{"formula": "Ba2CuO2Br2", "sg": "I4/mmm", "xc": "r2SCAN+rVV10", "mean atomic volume [Å3/atom]": 21}
{"formula": "Ce1 Mn1 O4 Rb2", "sg": "P2/m, #10", "xc": "r2SCAN+U", "mean atomic volume [Å3/atom]": 17}
{"formula": "FeAs", "sg": "P63/mmc", "xc": "r²SCAN", "mean atomic volume [Å3/atom]": 15, "lab value": "FeAs (Pnma): volume 13.81 Å³/atom (diffraction)"}
{"formula": "Al7 Ga1 O48 Si16", "sg": "P1, #1", "xc": "r2SCAN+rVV10", "mean atomic volume [Å3/atom]": 12}
{"formula": "BaMg3O4", "sg": "Pm-3m", "xc": "r²SCAN", "mean atomic volume [Å3/atom]": 14}
{"formula": "S4 Sb1 Sc5", "sg": "Immm, #71", "xc": "r2SCAN+rVV10", "mean atomic volume [Å3/atom]": 19}
{"formula": "Mg7SnGe8O24", "sg": "R3", "case": "no spin", "xc": "r2SCAN+U", "mean atomic volume [Å3/atom]": 10}
{"formula": "Ba4 S5 Sn1", "sg": "R-3m, #166", "xc": "r2SCAN+rVV10", "mean atomic volume [Å3/atom]": 31}